First-principles data

* CuAl2, thin (101)-oriented layer, approximately 10 Å thick, with Ir on the outermost Cu sites: PBEsol work function 4.61 eV
* Sn2PbAu2Mg (R3m, rhombohedral): PET-MAD-S 1.6 (machine-learned potential) bulk modulus 64 GPa
* Sn4Ge2PbSi (Pm): PBEsol density of states within about 0.4 eV of the Fermi level 0.228 states/eV per atom, energy of mixing from Sn2GeSi and Sn2GePb in the P3m1 structure -5.813 meV/atom
* face-centered cubic Co(111) surface, 10.1 Å thick: LDA (remark: doubtful: it includes the strain energy of another functional's geometry) surface energy 2.68 J/m2 [experiment: Co (Fm-3m): mean surface energy = 2.282 J/m² (high temperature, near melting point)]
* Bi2Te3 (R-3m, rhombohedral): PBE+D3 volume 34.5 Å³/atom [experiment: volume = 33.95 Å³/atom (diffraction)]
* PbGeSe2 (Pmc21): rVV10 shear modulus (Hill average) 14.83 GPa, Young's modulus (Hill average) 38.45 GPa, Poisson's ratio (Hill average) 0.297
* ordered In0.5Ga0.25Al0.25As(010) surface (Cm, monoclinic), 8.3 Å thick: PBE ionization potential 4.95 eV
* C11b MoGe2(001) surface, 4.1 Å thick: PBE+rVV10L work function 4.43 eV
* CdTe, (110) film, about 14 Å thick, with S for the outermost Te: optB88-vdW calculated smallest direct gap 0.822 eV
* Ir: PBEsol lattice constant a 3.830 Å [experiment: a = 3.839 Å (fcc, synthetic)]
* InCuSe2 (R3m, rhombohedral): PET-OMat-S (machine-learned potential) (remark: without LO-TO splitting) highest zone-center phonon 218 cm-1 [experiment: InCuSe2 (I-42d): highest zone-centre phonon = 212 cm⁻¹ (unpolarised far-infrared reflectivity)]
* MnS2 (Fd-3m, cubic), chromium-on-manganese substitution, with 12.5% chromium: PBEsol lattice constant a 9.359 Å, mean distance from the doped site to its 6 nearest neighbours 2.332 Å, change in volume per atom -0.462 %
* TaWMoN3 (R3), neutral Ta-on-Mo antisite, 24-atom cell, from the pure elements: r2SCAN formation energy -1.87 eV
* RbCsGeF6 (F-43m, cubic): PBEsol mean electronic relative permittivity 1.992, long-wavelength refractive index (mean over directions) 1.411, birefringence (extraordinary less ordinary index) 0.000
* rutile MgF2 (P42/mnm), Cu substituting for Mg, under -2.4% of biaxial strain in the (001) plane, 1 in 8: PBEsol lattice constant a 4.514 Å, lattice constant c 3.128 Å, mean distance from the doped site to its 6 nearest neighbours 2.014 Å, change in volume per atom 0.685 %
* ordered Sn0.5Ge0.5Se0.5Te0.5 (R3m, rhombohedral), iodine-on-selenium substitution, with 14.3% iodine: PBE calculated widest gap near the Fermi level 0.330 eV, calculated gap between filled and empty levels 0.000 eV
* HfSnS2Se2 (Pm), sheet, 1 layer: rev-vdW-DF2 formation energy -0.85 eV/atom
* Al6NbTi (P4/mmm, tetragonal), tin-on-aluminum substitution (next to 8 Al and 4 Nb), site fraction 1/24: rev-vdW-DF2 (remark: doubtful: it includes the strain energy of another functional's geometry) substitution energy 1.08 eV
* Hf4CN(010) surface (Cmmm, orthorhombic), 3.8 Å thick: PBEsol mean distance to the nearest neighbour 2.198 Å, distance between the film's outermost nuclei 2.899 Å, shortest distance between two atoms 2.186 Å
* B3 AlP: GFN1-xTB (tight binding) longitudinal speed of sound in a polycrystal 7.226 km/s, transverse speed of sound in a polycrystal 4.044 km/s, elastic Debye temperature 482.0 K [experiment: Debye temperature = 687 K (300 K)]
* PdTa2S2Se4 (Cm): PBEsol density of states within about 0.2 eV of the Fermi level 0.146 states/eV per atom
* MoZrN2(11-20) surface (P-6m2, hexagonal), 6.0 Å thick: PET-MAD-S 1.6 (machine-learned potential) surface energy 1.84 J/m2
* Ta3CN2 (Amm2, orthorhombic): PBE density of states within about 0.2 eV of the Fermi level 0.222 states/eV per atom
* ordered Ta0.5Nb0.5P (Imm2, orthorhombic): PBEsol (remark: doubtful: it includes the strain energy of another functional's geometry) formation energy -1.05 eV/atom